Calculated properties

1. SnSiS4 (space group I-4): PET-OMAD-S (machine-learned potential) ΔH$_{mix}$ relative to SiS$_2$ (I-42d) and SnS$_2$ (I-42d) -16.54 meV atom⁻¹
2. Sr$_3$Zn$_2$P$_4$ (space group C2/m, No. 12): r²SCAN formation energy -1.02 eV atom⁻¹
3. KLaTe$_2$ (space group R3m, No. 160): GGA-PBEsol elastic constant C$_{13}$ 15.47 GPa, elastic constant C$_{33}$ 43.54 GPa, elastic constant C$_{44}$ 12.76 GPa, VRH Poisson's ratio 0.277, longitudinal wave speed c$_L$ in a polycrystal 3.071 km s⁻¹, isotropic aggregate V$_S$ 1.706 km s⁻¹
4. Ir$_3$Si (space group P4/mmm, No. 123): r²SCAN basal-plane ρλ 5.435 10⁻¹⁶ Ω m², (ρλ)_c 5.995 10⁻¹⁶ Ω m²
5. CaNO2Ta (space group I4/mcm): BLYP calculated band gap 1.19 eV; vs expt.: CaNO2Ta (alloy, Pnma): band gap = 2.48 eV (diffuse reflectance)
6. Be5Pt (space group F-43m), -1.2% biaxial strain in the (001) plane: r²SCAN V/N 8.7 Å3/atom
7. B$_3$P$_2$Sb (space group P3m1, No. 156), ε$_{biax}$ = -0.75% in the (0001) plane: PBEsol on HSE06 bands+SOC orientation-averaged electron mobility at 300 K 732.7 cm2/V·s, electron mobility at 300 K averaged over directions in the strained plane 711.2 cm2/V·s, electron mobility μ$_e$ normal to the strain plane at 300 K 775.7 cm2/V·s, orientation-averaged mobility of holes at 300 K 1770 cm2/V·s, hole mobility at 300 K averaged over directions in the strained plane 2371 cm2/V·s, hole drift mobility perpendicular to the plane of strain (T = 300 K) 568.5 cm2/V·s
8. LuTaN2O (space group Pmc21): r²SCAN V/N 12.4 Å3/atom
9. CaMgS$_2$ (space group Cmcm, No. 63): r²SCAN (remark: without LO-TO splitting) ω$_{max}$(Γ) 386 cm^-1
10. Ga$_2$Al$_4$N$_3$As$_3$ (space group P3m1, No. 156): HSE06 formation energy -0.43 eV atom⁻¹
11. Ru4C2SSe (space group P-6m2): MACE-MPA-0 (machine-learned potential) lowest q = 0 optical phonon frequency ν$_{opt}$ (minus sign if imaginary) -35.38 cm^-1
12. La2CoRh2Ni (space group C2/m), +1.6% uniaxial strain along [010]: MACE-MPA-0 (machine-learned potential) strain energy 1.515 meV atom⁻¹, uniaxial stress (tension positive) 1.694 GPa
13. Y$_4$Hf$_3$ZrP$_4$ (space group C2/m, No. 12): GGA-PBEsol formation energy -1.10 eV atom⁻¹
14. HgZn$_4$STe$_4$ (space group R3m, No. 160): GGA-PBEsol bulk modulus 51 GPa
15. ZrAgGa2 (space group P4/mmm), +1.5% biaxial strain in the (001) plane: GGA-PBEsol DOS within ~0.2 eV of E$_F$ 0.349 states/eV per atom, Fermi velocity averaged over the Fermi surface 6.379 10⁵ m/s, strain energy 4.149 meV atom⁻¹, avg. in-plane stress (+ = tension) 2.418 GPa
16. NbZn2Al3 (space group P4/mmm): r2SCAN+SOC V/N 15.8 Å3/atom
17. CrNi$_5$ (space group Cmmm, No. 65): MACE-MPA-0 (machine-learned potential) bulk modulus 208 GPa
18. MnFe$_3$Ni$_2$Ge$_2$ (space group Fmmm, No. 69): HSE06 (remark: doubtful) V/N 12.8 Å3/atom
19. LaAg2HgSi (space group I4mm): r²SCAN (remark: without LO-TO splitting) ω$_{max}$(Γ) 280 cm^-1
20. BaNbAuAs$_2$ (space group I-4m2, No. 119): r2SCAN-L DOS within ~0.2 eV of E$_F$ 0.887 states/eV per atom
21. Ti5NbAl2C4 (space group P3m1): SevenNet-l3i5 (machine-learned potential) VRH shear modulus G 87.37 GPa, Young's modulus (Voigt–Reuss–Hill average) 223.3 GPa, elastic constant C$_{11}$ 312.6 GPa, elastic constant C$_{12}$ 115.7 GPa, elastic constant C$_{13}$ 96.59 GPa, elastic constant C$_{33}$ 270.9 GPa
22. Li3SH (space group Pm-3m): GGA-PBEsol static dielectric constant 19.5
23. ordered In$_{0.25}$Al$_{0.75}$ (space group Cmmm, No. 65): HSE06 calculated band gap 0.00 eV
24. Sc$_4$S (space group R-3m, No. 166), at 0.5 GPa: r2SCAN+D3(BJ) DOS within ~0.2 eV of E$_F$ 1.201 states/eV per atom
25. LaGeN$_2$F (space group Cmcm, No. 63), -1.6% strain applied along the [100] axis: HSE06 calculated lowest direct bandgap 2.636 eV, strain energy 1.582 meV atom⁻¹, uniaxial stress (tension positive) -2.013 GPa
26. TaW$_5$Mo$_2$ (space group I4/mmm, No. 139): HSE06 calculated band gap 0.00 eV
27. Cd$_2$Be$_4$S$_3$Se$_3$ (space group P3m1, No. 156): PET-MAD-S 1.6 (machine-learned potential) elastic constant C$_{44}$ 30.31 GPa, VRH Poisson's ratio 0.279, longitudinal wave speed c$_L$ in a polycrystal 5.247 km s⁻¹, isotropic aggregate V$_S$ 2.906 km s⁻¹, θ$_D$^el 359.9 K
28. Ti$_2$TaGe$_6$ (space group C222, No. 21): PET-MAD-S 1.6 (machine-learned potential) (remark: without LO-TO splitting) ω$_{max}$(Γ) 281 cm^-1
29. LaWN2 (space group P4/mmm): HSE06 (remark: doubtful: it includes the strain energy of another functional's geometry) formation energy -1.01 eV atom⁻¹
30. KSbS$_2$ (space group C2/c, No. 15), under uniaxial strain of +1.5% in the [010] direction, other dimensions fixed: GGA-PBEsol calculated band gap 1.40 eV; vs expt.: unstrained KSbS2 (C2/c): band gap = 1.67 eV (polycrystal, 300 K, database entry flagged as not calculated)
31. CdZnIn4O8 (space group R3m), +0.8% biaxial strain in the (0001) plane: r2SCAN+rVV10 strain energy 1.355 meV atom⁻¹, avg. in-plane stress (+ = tension) 2.054 GPa
32. Hg$_3$Mg$_2$Zn$_2$Se$_7$ (space group P1, No. 1): SOGGA (remark: doubtful: it includes the strain energy of another functional's geometry) formation energy -0.56 eV atom⁻¹